Calculations on CIn4Cl6O (R3m) with r2SCAN+D3(BJ) yield an E_form of -0.94 eV/atom. With rev-vdW-DF2, we obtain for trigonal Re2Pt2Se5Te3 (P3m1, trigonal) an E_form of 0.04 eV/atom. Calculations on tetragonal Y-Al-Bi compound Y4AlBi5 (I4/m, tetragonal) (lattice parameters set to Y4AlSb5 values) with r2SCAN yield a mean distance to the closest neighbouring atom of 2.992 Å and a mean distance d_avg of the 6 nearest atoms from the Bi site of 3.075 Å. Calculations on tetragonal tin telluride SnTe3 (P4/mmm, tetragonal) with SCAN+rVV10 (remark: doubtful) yield an electronic DOS in a window of about ±0.2 eV centered on the Fermi energy of 0.496 states/eV per atom and a Fermi velocity averaged over the Fermi surface of 9.747 10⁵ m/s. Calculations on monoclinic Al3InSTe5 (Cm, monoclinic) (pressurized to 1.5 GPa) with r2SCAN yield a calculated band gap E_g of 0.89 eV. With r2SCAN, we obtain for tetragonal hafnium nickel silicide HfNi2Si2 (I4/mmm, tetragonal) an a of 3.722 Å, a cell parameter along the c axis of 9.608 Å, a calculated density of 8.784 g/cm^3, a mean distance to the closest neighbouring atom of 2.370 Å, a minimum first-shell distance around Hf of 2.871 Å and a maximum distance from Hf to its first-shell neighbors of 3.039 Å. With N12, we obtain for tetragonal Ga2ZnGeN4 (I-42m, tetragonal) a K_0 of 186 GPa. With r2SCAN, we obtain for cubic V-Rh compound VRh3 (Pm-3m, cubic) (under biaxial strain of -1.6% in the (001) plane) a calculated density of 11.27 g/cm^3, a mean distance to the closest neighbouring atom of 2.629 Å, a minimum first-shell distance around V of 2.629 Å, a maximum distance from V to its first-shell neighbors of 2.670 Å and a perpendicular strain ε_⊥ along the (001) normal of 1.417 %. With PBEsol, we obtain for tetragonal Co-Pd-Mn compound Co2PdMn4 (I4mm, tetragonal) (remark: not the ground state; doubtful) an electronic DOS in a window of about ±0.2 eV centered on the Fermi energy of 1.248 states/eV per atom, a spin polarisation of the electronic states near the Fermi level of 23.75 % and a maximum spin magnetic moment on a single atom of 1.511 μB. With PBEsol, we obtain for Ti2VSn (P42/mmc) a magnetic moment per atom of 0.00 μB per atom. Calculations on rhombohedral indium gallium zinc oxide InGaZnO4 (R3m, rhombohedral) (under biaxial strain of -3% in the (11-20) plane) with DSH yield a calculated lowest direct bandgap of 4.266 eV. When unstrained InGaZnO4 (R-3m) is measured, the band gap is 3.27 eV (powder, optical gap). With PBEsol+D3(BJ), we obtain for rhombohedral tin bismuth telluride SnBiTe3 (R-3, rhombohedral) an E_form of -0.14 eV/atom.